S4 Sc2 Sr1 [#62] by r2SCAN -> electronic permittivity by r2SCAN 6.46
V4C [I41/amd] by r2SCAN -> surface energy of the lowest termination of the easiest face at the C-rich limit 2.71 J/m², work function of the lowest termination of the easiest face at the C-rich limit 4.73 eV
YBO2Se [Cmc21] by HSE06 -> calculated band gap 3.33 eV; vs measured: band gap = 3.45 eV (optical)
Ti4TaN4 [I4/m], interstitial Cl by r2SCAN (remark: with one N atom pushed out of its site, with the framework broken) -> binding energy of one added Cl atom -1.84 eV
CaAl2Si2-type BaCd2As2, temperature: 300, doping: 20 by scattering in proportion to the density of states in r2SCAN with spin-orbit coupling -> Seebeck coefficient with 10²⁰ electrons per cm³ at 300 K, with scattering in proportion to the density of states -26 μV/K, Seebeck coefficient with 10²⁰ holes per cm³ at 300 K, with scattering in proportion to the density of states 44 μV/K
black P [#64] by r2SCAN+rVV10 -> volume 19.7 Å³ per atom; vs measured: volume = 19.03 Å³/atom (293 K, diffraction)
ordered SrLa4Sn0.5Si2.5O13 [#1] by HSE06 -> calculated band gap 5.22 eV
Co7 Fe3 [#123] by r2SCAN -> magnetic moment 2.17 μB per atom
Cl5 Cu1 K2 (111) surface [#107] by r2SCAN+rVV10 -> surface energy 0.27 J/m²
BiNbO4 [P-1], interstitial Cu by the study of a defect (r2SCAN, against HSE06's band edges) -> defect's formation energy in mid-gap, under the growth that favours it 1.24 eV, interstitial's formation energy in mid-gap, from its element 1.24 eV
Al2 Be1 N4 Si1 [#121] by r2SCAN -> formation energy -1.47 eV per atom
ZnInAsTe [R3m] by r2SCAN+rVV10 -> shear modulus 26 GPa, Young's modulus 67 GPa
Ir1 Zr2 [#140] by r2SCAN+rVV10 -> surface energy of the lowest termination of the easiest face 2.02 J/m², work function of the lowest termination of the easiest face 3.33 eV
Cd5 Sn1 [#187] by r2SCAN+rVV10 -> magnetic moment 0.00 μB per atom
YZn8Ti7F48 [R-3], (01-12) surface by r2SCAN -> surface energy 0.31 J/m²
GdUTe6 [Amm2], (001) surface by r2SCAN+rVV10 -> surface energy 0.18 J/m²
rock-salt HfC [#225] by r2SCAN -> mean linear thermal expansion at 300 K in the full quasi-harmonic approximation by r2SCAN 5.7 10⁻⁶/K, share of the positive part of the expansion at 300 K that modes with a negative Grüneisen parameter cancel, by r2SCAN 0.00 %; vs measured: linear thermal expansion coefficient = 6.6 10⁻⁶/K (B1 (NaCl), MC_x)
Ba1 Pb2 Rh3 [#191], neutral Rh monovacancy (V_{Rh}) by r2SCAN with the RPA's correction -> energy of a vacancy of Rh with the RPA's correction 0.70 eV
MgCdSi2As4 [I-4] by r2SCAN -> volume 23.6 Å³ per atom
Ga1 N1, Ga self-interstitial (Ga_{i}) by the study of a defect in DD-RSH-CAM (with r2SCAN's lattice and size correction) -> defect's deepest level by DD-RSH-CAM, from the nearer band edge 1.10 eV
Pt1 Te2 [#166], spin-unpolarized by r2SCAN+D4 -> density 9.12 g/cm³, states at Fermi level 0.229 per eV per atom; vs measured: Pt1 Te2 (moncheite, P-3m1): density = 10.16 g/cm³
Nb24Si48N [C2], no spin by r2SCAN -> density 5.65 g/cm³, cohesive energy 5.75 eV/atom, states at Fermi level 0.354 per eV per atom
Ag6 Au3 Cd2 [#2] by r2SCAN -> formation energy -0.10 eV per atom
Cd1 Cu2 In2 Se5 [#20] by r2SCAN -> calculated band gap 0.12 eV
Cu1 Hf2 Si4 (171) surface [#63] by PBEsol -> surface energy 1.91 J/m²
Mo1 O12 Sc6 (0001) surface [#148] by r2SCAN -> adsorption energy of H2O on a metal or metalloid ion -0.82 eV, adsorption energy of CO on a metal or metalloid ion -0.31 eV, adsorption energy of CO on a metal or metalloid ion less that of H2O 0.52 eV
Ge4 Hf4 Ni1 (11-2) surface [#12], spin-unpolarized by r2SCAN -> surface energy 1.48 J/m²
CeMgCu2 [P63/mmc] by r2SCAN -> density 6.13 g/cm³, energy above competing phases 22 meV/atom, cohesive energy 3.48 eV/atom, states at Fermi level 1.03 per eV per atom
Cd4Te3S [Pmm2] by r2SCAN+rVV10 -> formation energy -0.56 eV per atom
Cu1 Ge1 P1 S1 [#29] by HSE06 -> calculated least direct gap 1.57 eV, calculated band gap with spin-orbit coupling 1.26 eV
Rb2 S3 Si1 [#12] by HSE06 -> calculated least direct gap 3.99 eV
Rb1 S3 Y1 Zn1 [#63] by r2SCAN+rVV10 -> hole mass in the lightest direction 0.37 mₑ, hole mass in the heaviest direction 4.26 mₑ, distance from the holes' edge to the other spin's 0.00 eV, holes' distance to the next band at their edge 0.14 eV